First-principles data

The (11-20) surface of MnZnTe2 [R3m] (8.7 Å film) was studied in DFT-PBE (remark: not the ground state), where its computed bandgap energy equals 0.4 eV. Measurements on bulk MnZnTe2 (alloy, F-43m) find an optical gap of 2.0 eV (UV-vis-NIR absorption edge).
The neutral zinc vacancy in ZnMg3O4 [Pm-3m, cubic] (32-atom host supercell, chemical potentials taken from the elemental phases) was studied in revTPSS (remark: doubtful: it includes the strain energy of another functional's geometry), where its E_form equals 4.0 eV.
Within DFT-PBEsol, GaIn2P3 [I-4m2, tetragonal] is found to have a computed widest band gap in the vicinity of the Fermi level of 0.767 eV and a computed gap between the highest occupied and lowest unoccupied levels of 0.767 eV.
Mo substituting for W in NbWSe2Te2 [P3m1] (1 in 4) was studied in PET-OMat-S (machine-learned potential) (remark: doubtful: it includes the strain energy of another functional's geometry), where its energy of substitution equals -0.5 eV.
Gold substituting for tin (site 2 of 2) in Sn2PbO3 [P21/m, monoclinic] (1 in every 8 substituted) was studied in PBE+D3(BJ), where its lattice constant a equals 4.874 angstrom, its lattice parameter b equals 3.746 angstrom, its unit-cell parameter c equals 12.05 angstrom, its average distance from the dopant site to its 4 nearest neighbors equals 2.580 angstrom and its change in average atomic volume equals -1.104 %.
Zn3HgCdS5 [R3m, rhombohedral] was studied in Stillinger-Weber (force field) (remark: without LO-TO splitting), where its highest phonon wavenumber at q = 0 (without LO–TO splitting) equals 456 cm-1.
Within DFT-PBE, a (111)-oriented film of Cu2Ni (with a thickness of about 13 Å) is found to have a work function of 5.0 eV.
Within MS2, ZnK4PAs [R3m, rhombohedral] is found to have a computed bandgap energy of 1.3 eV.
hexagonal GST-124 was studied in DFT-PBEsol (remark: doubtful), where its DOS within ~0.2 eV of E_F equals 0.297 states/eV per atom.
Within HSE06@PBE, a sheet of Hf2SSe3 [P-3m1] (1 layer) is found to have a CBM depth below vacuum of 4.7 eV.
Within PET-OMat-S+D3(BJ) (machine-learned potential), a neutral Se vacancy (site 1 of 4) in Mo4S3Se4Te [Pm] (24-atom cell, from the pure elements) is found to have an E_form of 3.0 eV.
Within DFT-PBE, TiSiC2 (10-10) [P63mc, hexagonal] (8.4 Å thick film) is found to have a mean nearest-neighbour distance of 1.905 angstrom, a film thickness measured between the outermost atomic centers of 7.726 angstrom and a minimum distance between any two atoms of 1.793 angstrom.
Within DFT-r2SCAN, a neutral O vacancy (site 1 of 2) in AlInGa2O6 [R3] (40-atom cell, from the pure elements) is found to have an E_form of 4.5 eV.
Within DFT-PBE, SnGeTe2 (0 1 0) [Cm, monoclinic] (8.6 Å thick film) is found to have an ionisation energy of 4.7 eV.
Within HSE06@PBE, Al2Ga2InAs5 (0 1 0) [Cm, monoclinic] (8.2 Å thick film) is found to have an ionisation energy of 5.5 eV.
A sheet of AlSe was studied in DFT (LDA), where its computed bandgap energy equals 1.9 eV.
Ta substituting for W in WMoSe4 [P-6m2] (1 in 4) was studied in DFT-PBE (remark: doubtful: it includes the strain energy of another functional's geometry), where its energy of substitution equals -0.7 eV.
Within RPBE, Mn3CdTe4 (10-10) [P-3m1, trigonal] (11.0 Å thick film) (remark: not the ground state) is found to have a DOS within ~0.2 eV of E_F of 0.565 states/eV per atom, a spin polarization ratio near the Fermi energy of 17.48 % and a largest local spin magnetic moment μ_spin of 4.290 μB.
The (11-20) surface of HgZnTe2 [P3m1] (9.0 Å film) was studied in DFT-HSE06, where its computed bandgap energy equals 1.9 eV.
calcium subnitride [R-3m, rhombohedral] was studied in DFT-r2SCAN (remark: doubtful: it includes the strain energy of another functional's geometry), where its ΔE_f equals -0.9 eV/atom.
A nanosheet of GaCrS2Br2 [Pmm2, orthorhombic] (1-layer-thick film) was studied in DFT-PBE, where its total magnetic moment per atom equals 0.5 μB/atom.
Within PET-MAD-S 1.6 (machine-learned potential), PbHCl [P63/mmc, hexagonal] is found to have a V/N of 20 Å³ per atom.
Pt substituting for Fe (8-fold site) in Fe5Rh4Co [P4/m] (20% Pt) was studied in DFT-PBEsol, where its M_tot per cell equals 17.26 μB and its largest local spin magnetic moment μ_spin equals 3.062 μB.
Antimony substituting for germanium in GeSi4C [P3m1, trigonal] (1 in every 4 substituted) was studied in DFT (LDA), where its DOS within ~0.4 eV of E_F equals 0.129 states/eV per atom.